Calculated properties

Li(H2SeO3)(HSeO3) (Pc) by r2SCAN0 => theoretical band gap 7.04 eV [experimental value: optical gap 4.9 eV (single crystal, 298 K, approximate value, optical absorption edge)]
GeS₃Sn (No. 14) by HSE06, corrected for spin-orbit coupling => theoretical band gap 2.53 eV [experimental value: band gap 2.23 eV]
rock-salt NaF (Fm-3m) by PBE => theoretical band gap 6.09 eV [experimental value: band gap 11.5 eV]
Dy2S3 (Pnma) by B3LYP (remark: 4f levels left out) => theoretical band gap 1.98 eV [experimental value: band gap 1.77 eV (orthorhombic)]